Crystal	Symmetry	Case	Functional	Remark	V/N [Å3/atom]	measured
orthorhombic ErZr$_2$V$_3$Si$_6$	Immm, no. 71	-	PBE	-	16.1	-
fcc copper	-	-	LDA	-	10.9	volume 11.81 Å³/atom (diffraction)
tetragonal W$_3$Ge$_2$Si$_4$	I4/mmm, no. 139	-	PBEsol	-	13.9	-
rhombohedral ordered Si$_{0.5}$Ge$_{0.5}$	R3m, no. 160	-2% (11$\bar{2}$0) biaxial strain	GFN1-xTB (tight binding)	-	22.5	-
monoclinic MgNiO$_2$	C2/m, no. 12	+1.5% (001) biaxial strain	rigid-ion Morse (force field)	-	9.5	-
tetragonal SnMgO$_2$	P4mm, no. 99	-	LDA	-	16.7	-
rhombohedral Ti$_4$Pt$_3$NiGe$_4$	R3m, no. 160	-	PBEsol	-	16.6	-
monoclinic ordered Ge$_{0.25}$Si$_{0.75}$O$_2$	C2, no. 5	-	PBE	-	15.2	-
rhombohedral NbW	R$\bar{3}$m, no. 166	-	MACE-MPA-0 (machine-learned potential)	-	17.6	-
alpha′-Ag$_3$In	-	-	PBE+SOC	-	19.0	volume 17.79 Å³/atom (diffraction)
orthorhombic TlFeTiO$_4$	Pnma, no. 62	-	PBE+U	-	13.2	-
tetragonal TaVFe$_2$	P4/mmm, no. 123	-	PET-OMat-S (machine-learned potential)	-	12.9	-
hexagonal RuPBr	P$\bar{6}$m2, no. 187	-	LDA	doubtful	18.0	-
2H-tungsten diselenide	-	-	r²SCAN+rVV10	-	20.7	volume 20.26 Å³/atom (diffraction)
GaAlNP	R3m	at 10 GPa	PBEsol	-	14.0	-
monoclinic ZrSi$_7$C$_8$	Pm, no. 6	-	r2SCAN	-	11.0	-